Simulation summary

compound; space group; system; theory; remark; result; measured
ScIn2GaO6; P-6m2; -; PBEsol; doubtful; hole effective mass m_h* harmonically averaged over directions 1.727 m_e; -
In2GaAlN4; Pm; +1% strain applied along the [010] axis; PBEsol; -; "hole effective mass m_h* harmonically averaged over directions 0.299 m_e; strain energy per atom 0.759 meV atom⁻¹; axial stress under uniaxial loading (tensile positive) 1.959 GPa"; -
gallium(II) sulfide; P-6m2; in the unit cell of GaSe; PBE+D3(BJ); -; hole effective mass m_h* harmonically averaged over directions 0.547 m_e; -
MgCdSn2O6; R3; -; PBE; -; hole effective mass m_h* harmonically averaged over directions 2.342 m_e; -
Hf2Zr3O10; I4/mmm; +2% biaxial strain in the (001) plane; PBE; -; "hole effective mass m_h* harmonically averaged over directions 0.711 m_e; direction-averaged in-plane stress σ_ip (positive for tension) 11.16 GPa"; -
SnSiO4; P6_3; -; PBE; -; hole effective mass m_h* harmonically averaged over directions 3.106 m_e; -
W4SeS7; Cm; -; GFN1-xTB (tight binding); -; hole effective mass m_h* harmonically averaged over directions 0.675 m_e; -
MgSnZn2O4; Cm; ε = +4.5% along [001], all other strain components zero; LDA; -; "hole effective mass m_h* harmonically averaged over directions 1.462 m_e; strain energy per atom 7.619 meV atom⁻¹; axial stress under uniaxial loading (tensile positive) 3.533 GPa"; -
GeSi2; C2/m; -; PBEsol; -; hole effective mass m_h* harmonically averaged over directions 0.163 m_e; -
In3GaS4; P3m1; in the unit cell of In3GaSe4; PBEsol+D3; -; hole effective mass m_h* harmonically averaged over directions 0.444 m_e; -
Bi4S3Te3; Cm; +1.6% biaxial strain in the (100) plane; LDA; -; hole effective mass m_h* harmonically averaged over directions 0.430 m_e; -
RbCuTiN2; P-4m2; -; PBEsol; -; hole effective mass m_h* harmonically averaged over directions 1.391 m_e; -
SnGeO2; P4/nmm; +1.6% biaxial strain parallel to (001), zero out-of-plane strain; rev-vdW-DF2; doubtful; hole effective mass m_h* harmonically averaged over directions 0.946 m_e; -
cadmium zirconate; R3c; -; AM05; -; hole effective mass m_h* harmonically averaged over directions 2.244 m_e; -
BaTiO3; Amm2; -; PBE; doubtful; hole effective mass m_h* harmonically averaged over directions 1.429 m_e; -
AgCuBr2; R3m; -; PBE; -; hole effective mass m_h* harmonically averaged over directions 0.517 m_e; -
MgCr2O4; I41/amd; -; PBEsol; -; "hole effective mass m_h* harmonically averaged over directions 2.155 m_e; max. atomic spin moment m_s 2.702 μ_B"; ordered moment 1.94 μB (for Cr, neutron diffraction)
CsYHgSe3; Cmcm; (001) in-plane biaxial strain of +2%; r2SCAN; -; "hole effective mass m_h* harmonically averaged over directions 0.508 m_e; strain energy per atom 4.100 meV atom⁻¹; direction-averaged in-plane stress σ_ip (positive for tension) 1.031 GPa"; -
ScHf2TaO8; I-4; +2% biaxial strain in the (001) plane; rSCAN; doubtful; hole effective mass m_h* harmonically averaged over directions 1.648 m_e; -
sodium carbonate; C2/m; +2% biaxial strain parallel to (010), zero out-of-plane strain; r2SCAN; doubtful; hole effective mass m_h* harmonically averaged over directions 2.998 m_e; -
W3MoSe8; P-6m2; (0001) in-plane biaxial strain of -3%; PBE+D3(BJ); -; "hole effective mass m_h* harmonically averaged over directions 0.598 m_e; strain energy per atom 27.74 meV atom⁻¹; direction-averaged in-plane stress σ_ip (positive for tension) -7.778 GPa"; -
HfZr3O8; P-4m2; ε = +2.4% along [110], all other strain components zero; PBE; doubtful; hole effective mass m_h* harmonically averaged over directions 1.519 m_e; -
Li3PS2Se2; P-421m; Cmm2 order with 29% unlike pairs; PBE; doubtful; hole effective mass m_h* harmonically averaged over directions 1.578 m_e; -
HfSnS2Se2; P3m1; -; PBE+D3(BJ); -; hole effective mass m_h* harmonically averaged over directions 0.350 m_e; -